First-principles data

* Mg6(NO3)(OH)7F4 [P21]: r2SCAN+rVV10 volume per atom 9.7 A^3/atom
* GeO2 [I41/amd, tetragonal]: GGA-PBEsol volume per atom 10.5 A^3/atom [measured: GeO2 (P42/mnm): volume = 9.20 Å³/atom (diffraction)]
* InTlSe2 [R-3m, rhombohedral]: HSE06+D3 volume per atom 25.7 A^3/atom [measured: InTlSe2 (I4/mcm): volume = 27.90 Å³/atom (diffraction)]
* Al2N3H3 [Cmc21]: r²SCAN volume per atom 8.8 A^3/atom
* SrMgZnN2 [P3m1]: r²SCAN volume per atom 13.8 A^3/atom
* Mg2TeS [P63/mmc, hexagonal]: r2SCAN+rVV10 volume per atom 21.6 A^3/atom
* Zr4Hf3ThTeS23 [Pm, monoclinic]: r2SCAN+rVV10 volume per atom 21.7 A^3/atom
* LiSb2 [Fm-3m, cubic]: r2SCAN+rVV10 volume per atom 23.9 A^3/atom
* BeMgTe2 [P-4m2, tetragonal]: r2SCAN+rVV10 volume per atom 27.6 A^3/atom
* Al2AuKTe4 [I41/acd, tetragonal]: r²SCAN volume per atom 34.4 A^3/atom
* Ta4InSnB4 [P-6m2]: r²SCAN volume per atom 13.4 A^3/atom
* Tc2Re3Mo3Zr4 [Amm2, orthorhombic]: r²SCAN volume per atom 17.6 A^3/atom
* LaTe3 [Cmcm, orthorhombic]: r2SCAN+rVV10 volume per atom 32.3 A^3/atom
* Pt3PdS4 [P42/m, tetragonal]: HSE volume per atom 17.0 A^3/atom
* Cs2Rb4Mn2O5 [P42/mnm]: r2SCAN+U volume per atom 24.0 A^3/atom
* K3TaNb2B6O18 [P-1, triclinic]: r²SCAN volume per atom 12.5 A^3/atom
* AlMo3Ge5 [C2, monoclinic]: r²SCAN volume per atom 15.0 A^3/atom
* Au3PS4 [I-42m, tetragonal]: HSE volume per atom 21.2 A^3/atom
* WO3 [Pc, monoclinic]: HSE volume per atom 14.2 A^3/atom [measured: WO3 (P21/c): volume = 13.22 Å³/atom (diffraction)]
* CuLiK3SiAs3 [P-6, hexagonal]: r2SCAN+rVV10 volume per atom 25.2 A^3/atom
* WZnN2 [R3m, rhombohedral]: r²SCAN volume per atom 10.6 A^3/atom
* GaZr2C [P63/mmc, hexagonal]: r²SCAN volume per atom 17.0 A^3/atom
* BiSb2As [Cm, monoclinic]: r2SCAN+rVV10 volume per atom 30.2 A^3/atom
* Bi4Pb7Te13 [P-1, triclinic]: r2SCAN+rVV10 volume per atom 35.5 A^3/atom
* Cu3PdO4 [Cmmm]: r2SCAN+U volume per atom 11.2 A^3/atom
* willemite-type Zn2GeO4: r²SCAN volume per atom 13.3 A^3/atom [measured: volume = 13.41 Å³/atom (diffraction)]
* CaP [P-62m, hexagonal]: r²SCAN volume per atom 24.1 A^3/atom
* Ir2Fe [Immm, orthorhombic]: r²SCAN volume per atom 13.6 A^3/atom
* ZrCuAl4 [I4/mmm]: r²SCAN volume per atom 15.7 A^3/atom
* MgNa2Te2 [Cmc21, orthorhombic]: r²SCAN volume per atom 30.5 A^3/atom
* TiGeO4 [Pmmm, orthorhombic]: r²SCAN volume per atom 9.9 A^3/atom
* MgCu2O4 [Pbcm, orthorhombic]: r²SCAN volume per atom 9.7 A^3/atom